Calculated properties

orthorhombic ScHfIr$_2$ (Cmmm) / MACE-MPA-0 (machine-learned potential) (remark: doubtful: it relaxed to a cell whose proportions differ from the given one's by over 8%) / E$_f$ -0.98 eV per atom
monoclinic BaSrPtO$_3$ (C2/m) / HSE / E$_f$ -2.08 eV per atom
monoclinic W$_2$O$_2$Cl$_5$F (C2/m) / rVV10 / E$_f$ -1.56 eV per atom
tetragonal AgZnAsSe$_4$ (I-4) / SevenNet-l3i5 (machine-learned potential) / E$_f$ -0.23 eV per atom
vacancy-ordered double perovskite Cs2ZrBr6 (Fm-3m) / HSE / E$_f$ -1.90 eV per atom [expt.: formation enthalpy = -1665 kJ/mol, or -1.917 eV/atom (298 K)]
monoclinic ordered In$_{0.25}$Al$_{0.75}$P (Cm) / PET-OMAD-S (machine-learned potential) / E$_f$ -0.47 eV per atom
orthorhombic ordered Hf$_{0.75}$Zr$_{0.25}$Pd$_2$ (Immm) / PET-MAD-S 1.6 (machine-learned potential) / E$_f$ -0.81 eV per atom
monoclinic K$_2$CdThTe$_4$ (P2/m) / r²SCAN / E$_f$ -1.20 eV per atom
rhombohedral ordered Cd$_{0.2}$Zn$_{0.8}$S$_{0.6}$Se$_{0.4}$ (R3m) / DFT-LDA / E$_f$ -0.76 eV per atom
tetragonal ordered Si$_{0.25}$Ge$_{0.75}$S$_2$ (I-42m) / DFT-LDA / E$_f$ -0.49 eV per atom
tetragonal ZnLaSn (P4/nmm) / rSCAN (remark: doubtful: it includes the strain energy of another functional's geometry) / E$_f$ -0.64 eV per atom
KClF6 (R-3) / r2SCAN+D4 / E$_f$ -1.30 eV per atom
MgCd2Zn3S6 (Cm) / r²SCAN / E$_f$ -1.02 eV per atom
tetragonal AgCuIn$_2$S$_4$ (I-4) / GGA-PBEsol / E$_f$ -0.48 eV per atom
tetragonal CaAu$_2$Sn$_2$ (I4/mmm) / r2SCAN+rVV10 / E$_f$ -0.45 eV per atom
monoclinic K$_2$CdBr$_4$ (C2/m) / LAK (remark: doubtful: it includes the strain energy of another functional's geometry) / E$_f$ -1.75 eV per atom
orthorhombic ordered HgS$_{0.75}$Te$_{0.25}$ (Amm2) / SevenNet-l3i5+D3(BJ) (machine-learned potential) / E$_f$ -0.15 eV per atom
orthorhombic ordered ZnS$_{0.2}$Se$_{0.6}$Te$_{0.2}$ (Imm2) / rVV10 (remark: doubtful: it includes the strain energy of another functional's geometry) / E$_f$ -0.65 eV per atom
orthorhombic ordered In$_{0.8}$Ga$_{0.2}$P (Imm2) / optB88-vdW (remark: doubtful: it includes the strain energy of another functional's geometry) / E$_f$ -0.24 eV per atom
tetragonal BaNi$_2$Pb$_2$O$_7$ (I4/mmm) / MS0 (remark: not the ground state; doubtful: it includes the strain energy of another functional's geometry) / E$_f$ -1.18 eV per atom
orthorhombic VRh$_2$Ag (Ama2) / r²SCAN / E$_f$ -0.06 eV per atom
monoclinic ordered TaPTe$_{0.75}$Se$_{0.25}$ (C2) / SG4 / E$_f$ -0.58 eV per atom
rhombohedral ordered ZnS$_{0.4}$Se$_{0.4}$Te$_{0.2}$ (R3m) / DFT-LDA / E$_f$ -0.66 eV per atom
RuCuAl2 (Fm-3m) / r²SCAN / E$_f$ -0.49 eV per atom
monoclinic ordered In$_2$Si$_{1.5}$Ge$_{0.5}$O$_7$ (Pm) / DFT-LDA (remark: doubtful: it includes the strain energy of another functional's geometry) / E$_f$ -2.29 eV per atom
cubic CsCdCl3 (Pm-3m) / r²SCAN / E$_f$ -1.77 eV per atom [expt.: CsCdCl3 (6-layer polytype, P63/mmc): formation enthalpy = -873 kJ/mol (powder, 298.1 K, solution calorimetry)]
Au2SnS3 (Cc) / vdW-DF3-opt1 / E$_f$ -0.16 eV per atom
rhombohedral Ti$_2$GeO (R3m) / r²SCAN / E$_f$ -1.45 eV per atom
hexagonal Nb$_4$MoC$_2$N$_3$ (P-6m2) / HSE / E$_f$ -0.87 eV per atom
hexagonal LaCd$_2$ (P6/mmm) / r²SCAN / E$_f$ -0.42 eV per atom
cubic Ag$_3$PSe$_4$ (P-43m) / r²SCAN / E$_f$ -0.10 eV per atom
tetragonal ordered Cd$_{0.25}$Zn$_{0.75}$O (P-4m2) / GGA-PBEsol / E$_f$ -1.33 eV per atom